Compound; Space group; Theory; Remark; Total magnetic moment per atom [Bohr magnetons per atom]; measured
C15 HfFe2; Fd-3m; DFT (r2SCAN); -; 1.23; net moment 1.12 μB/atom (at 4.2 K)
CaGeN; C2/m; DFT (r2SCAN); -; 0.00; -
Ta3C2; Immm; DFT (r2SCAN); -; 0.00; -
MgIn2O4; Pnma; DFT (r2SCAN); -; 0.00; -
CeCd(PO4)2; I-4m2; r2SCAN+rVV10; -; 0.00; -
orthorhombic Pt2B; Pnnm; rev-vdW-DF2; -; 0.00; -
tetragonal NaZn2InTe4; I-4; r2SCAN+rVV10; -; 0.00; -
monoclinic NiMnV4O12; C2; r2SCAN+U; -; 0.39; -
trigonal Li3ScAs2; P-3m1; DFT (r2SCAN); -; 0.00; -
triclinic AgFe2V3O12; P-1; r2SCAN+U; -; 0.00; -
CdCN2; R-3m; hybrid DFT (HSE06); -; 0.00; -
rhombohedral GeSbTe3; R3m; optB86b-vdW; -; 0.00; -
orthorhombic MoPd2; Immm; r2SCAN+rVV10; -; 0.00; -
Al2SbP; P-4m2; HSEsol; -; 0.00; -
Na5AsSe4Br2; Amm2; r2SCAN+rVV10; -; 0.00; -
monoclinic HgAuS; C2/m; DFT (r2SCAN); -; 0.00; -
trigonal InGeTe; P3m1; r2SCAN+rVV10; -; 0.00; -
monoclinic LaSc3S6; P2_1/m; r2SCAN+rVV10; -; 0.00; -
orthorhombic Tl3TaO4; Imm2; r2SCANh; -; 0.00; -
triclinic ScCrOTe2; P-1; DFT (r2SCAN); the magnetic order is undecided; 0.60; -
trigonal strontium magnesium niobate (Sr3MgNb2O9); P-3m1; DFT (r2SCAN); -; 0.00; -
SrLaTa2O3N3; Cm; hybrid DFT (HSE06); -; 0.00; -
monoclinic SrPbO2; P2_1/c; r2SCAN+rVV10; -; 0.00; -
orthorhombic TiNi4Zn3; Pmma; DFT (r2SCAN); -; 0.00; -
Fe2O(BO3) warwickite; P2_1/c; r2SCAN+U; -; 0.00; -
cubic CaIn7; Fm-3m; DFT (r2SCAN); -; 0.00; -
tetragonal Y4ThN5; I4/mmm; DFT (r2SCAN); -; 0.00; -
tetragonal Pt2NiGe; P4/mmm; DFT (r2SCAN); -; 0.00; -
NaYMgWO6; P21; DFT (r2SCAN); -; 0.00; -
monoclinic CaMoN3; C2/m; hybrid DFT (HSE06); -; 0.00; -
monoclinic RbNa2HoI6; C2; r2SCAN+rVV10; 4f moments left out; 0.00; -
La2CrO6; C2/c; DFT (r2SCAN); -; 0.00; -